Simulation summary

Formula; Symmetry; Case; Functional; Cell volume per atom [Å³/atom]; experiment
zircon-type lutetium(III) phosphate; -; 8 GPa; PET-MAD-S 1.6+D3(BJ) (machine-learned potential); 11; LuPO4 (I41/amd) at ambient pressure: volume 11.44 Å³/atom (298 K, diffraction)
As3Ga4N; No. 25; -; LDA; 19; -
HgNbRh2; No. 139; (001) biaxial strain, ε = +1%; r²SCAN; 16; -
PSbSiZn; No. 24; -; mBEEF; 23; -
Bi2NaO4Rb; No. 5; -; GGA-PBEsol; 20; -
CaF2-type nickel disilicide; -; (111) biaxial strain, ε = +3.6%; r²SCAN+rVV10; 14; unstrained NiSi2 (Fm-3m): volume 13.17 Å³/atom (diffraction)
Au2Pt3; No. 164; -; r²SCAN; 16; -
CdMgSSe; No. 109; -; GGA-PBEsol; 20; -
B2NP; No. 31; -; rSCAN; 9; -
Al2As3Ga4P3; No. 115; -; r²SCAN; 22; -
MgSbSr; No. 139; 8 GPa; GGA-PBEsol; 25; -
AlAs4In4P; No. 160; -1% strain applied along the [11-20] axis; PBEsol0; 26; -
Nb2N (niobium subnitride); No. 166; -; LDA; 13; -
CGe2Si4Sn; No. 8; -; r²SCAN; 20; -
HfS4V2; No. 74; -; GGA-PBEsol; 16; -
orthorhombic SiSe2; Ibam; at 0.5 GPa; rev-vdW-DF2; 27; SiSe2 (Ibam) at ambient pressure: volume 28.25 Å³/atom (diffraction)
tetragonal yttrium dicarbide; No. 139; +1% strain applied along the [110] axis; N12; 13; unstrained YC2 (I4/mmm): volume 13.95 Å³/atom (diffraction)
ordered Mg0.75Cd0.25Te; No. 215; -; GGA-PBEsol; 34; -
P2SiSr; No. 122; -; GGA-PBEsol; 22; -
Fe5Ga; No. 12; -; r²SCAN; 12; -
C3SiTiV; No. 156; -; r²SCAN; 12; -
Al3As4N2Sb3; No. 156; -; GGA-PBEsol; 22; -
GeHfN4Sn2; No. 8; -; GGA-PBEsol; 15; -
CGe3Pb4; No. 115; (001) biaxial strain, ε = +3%; GGA-PBEsol; 29; -
AlIn3N2PAs; P1; -3% uniaxial strain along [001]; PET-MAD-S 1.6 (machine-learned potential); 19; -
CaCuFTe; No. 129; -; r²SCAN; 19; -
Ag4InLa; No. 216; -; r²SCAN; 21; -
BaCoO8Si2Sr2; No. 164; -; rigid-ion Morse (force field); 14; -
ordered Si0.5Ge0.5; No. 44; (001) biaxial strain, ε = -1.6%; LDA; 22; -
AuC2Rb; No. 123; -; HSE; 27; -
Hf8CuRuRh2; I4/mmm; -; HSE; 19; -
GePdPtSi; No. 31; -; r²SCAN+rVV10; 15; -